Calculated properties

Compound & Space group & Case & Theory & Volume [Å³/atom] & observed \\
\hline
GaAlPSb & Pmc2$_{1}$ & - & r²SCAN & 24.5 & - \\
YPd$_{2}$Al$_{3}$ & P6/mmm & - & GGA-PBEsol & 17.2 & - \\
MnP-type platinum monogermanide & - & +1.5% biaxial strain in the (001) plane & HSE12s & 16.4 & unstrained PtGe (Pnma): volume = 16.08 Å³/atom (diffraction) \\
LaCoAs & I4$_{1}$md & - & HSE & 21.6 & - \\
Ba2AgCuSb2 & P-6m2 & - & HSE & 30.8 & - \\
cubic Laves phase NbCo$_{2}$ & - & - & SG4 & 12.2 & volume = 12.95 Å³/atom (diffraction) \\
Al4GaN5 & Immm & -2.4% biaxial strain in the (001) plane & r2SCAN+D4 & 8.1 & - \\
LiMg$_{2}$NTe & P4/mmm & - & r²SCAN & 15.9 & - \\
Ag$_{5}$Sn & R32 & - & MACE-MPA-0 (machine-learned potential) & 19.0 & - \\
antifluorite Na2Se & Fm-3m & - & r²SCAN & 25.8 & volume = 26.31 Å³/atom (diffraction) \\
CaSc2O4 & Fd-3m & - & GGA-PBEsol & 13.1 & CaSc2O4 (Pnma): volume = 11.80 Å³/atom (diffraction) \\
Ca$_{2}$Li$_{2}$HfSe$_{5}$ & C2/m & - & MACE-MPA-0+D3(BJ) (machine-learned potential) & 21.9 & - \\